Calculated properties

With HSE06@PBE, we obtain for the (100) surface of BAl2As2Sb in Imm2 (7.8 Å film) a calculated band gap E_g of 1.4 eV.
Calculations on In4PSb3 in Cm with PBEsol+D3(BJ) yield a calculated band gap E_g of 0.0 eV.
With PW91, we obtain for the (100) surface of LaSi₂TaO₈ in I4̄m2 (t_film = 10.3 Å) a calculated band gap E_g of 3.0 eV.
Experimentally, bulk SiC (3C, F-43m) has a band gap of 2.23 eV. Calculations on the (110) surface of 3C-SiC in F-43m (14.0 Å film, hydrogen-capped) with HSE06@PBE yield a calculated band gap E_g of 2.6 eV.
Calculations on the (010) surface of magnesium zinc selenide (MgZn₂Se₃) in Imm2 (t_film = 6.1 Å) with r2SCAN yield a calculated band gap E_g of 2.7 eV.
With HSE06@PBE, we obtain for MoWSe₃S in P3m1 a calculated band gap E_g of 1.2 eV.
With HSE06@PBE, we obtain for ZnMgSSe in P3m1 a calculated band gap E_g of 3.1 eV.
With PBEsol, we obtain for the (11-20) surface of ZnSiPAs in R3m (3.9 Å film) a calculated band gap E_g of 0.5 eV.
With PBE+D3(BJ), we obtain for a two-dimensional crystal of niobium molybdenum rhenium sulfide (NbMo₂ReS₈) in Pm (2L) a calculated band gap E_g of 0.7 eV.
With HSE06@PBE, we obtain for the (100) surface of silver lithium sulfide (AgLiS) in Cmcm (t_film = 9.0 Å) (remark: doubtful: the step to a band edge, which was taken from another method's bands, may not hold here) a calculated band gap E_g of 3.0 eV.
When TaSe2 (phase not stated) is measured, the band gap is 0 eV (a metal, no gap). Calculations on 4Hb-TaSe2 in P63/mmc with PBE+D3(BJ) yield a calculated band gap E_g of 0.0 eV.
With HSE06@PBE, we obtain for a two-dimensional crystal of cadmium mercury chloride (Cd₂HgCl₆) in C2/m (layer count 1) a calculated band gap E_g of 4.2 eV.
Calculations on manganese molybdenum oxide (MnMoO₄) in P2/c with HSE06 (remark: not the ground state; doubtful: so small a gap may close between the k-points) yield a calculated band gap E_g of 0.0 eV.
With PW91, we obtain for Zn₄Se₃S in P4̄3m a calculated band gap E_g of 1.3 eV.
Calculations on the (100) surface of intermetallic Ca₆AuMg in C2/m (t_film = 11.8 Å) with PBEsol yield a calculated band gap E_g of 0.0 eV.
As measured, bulk BN (zincblende, F-43m) has a band gap of 6.4 eV (300 K). With revTPSS, we obtain for the (110) surface of BN in F-43m (5.1 Å film) a calculated band gap E_g of 2.6 eV.
Experiment gives AlPO4 (phase not stated) an optical gap of 8.1 eV. With HSE06, we obtain for AlPO₄ in P2₁ a calculated band gap E_g of 7.3 eV.
With vdW-DF-C09, we obtain for MoWSTe₃ in Pmc2₁ a calculated band gap E_g of 0.6 eV.
Calculations on the (010) surface of Mg2SnO4 in Pbam (14.7 Å film) with HSE06@PBE yield a calculated band gap E_g of 4.7 eV.
Experimentally, bulk Al2O3 (θ, C2/m) has a band gap of 7.4 eV. With HSE06, we obtain for the (100) surface of theta-Al₂O₃ (t_film = 11.5 Å) a calculated band gap E_g of 6.1 eV.
Calculations on a (0001) surface slab of intermetallic Fe₃Co₂ (approximately 8 Å thick, {111} in cubic notation, with nickel replacing the outermost cobalt) with LDA yield a calculated band gap E_g of 0.0 eV.
With PBE, we obtain for intermetallic Cs₃Ba in Fm3̄m a calculated band gap E_g of 0.0 eV.
Calculations on Sn₂SeS₃ in R3̄m with HSE06@PBE (remark: doubtful: the cells may differ in a second way, such as a distortion that only some of them made, so their differences needn't come from the stated change) yield a calculated band gap E_g of 1.5 eV.
Measurements on bulk CdZnSe2 (alloy, F-43m) find a band gap of 2.1 eV (experimental value quoted from Adachi's 2009 compilation). With LDA, we obtain for the (010) surface of cadmium zinc selenide (CdZnSe₂) in Cm (t_film = 8.3 Å) a calculated band gap E_g of 1.9 eV.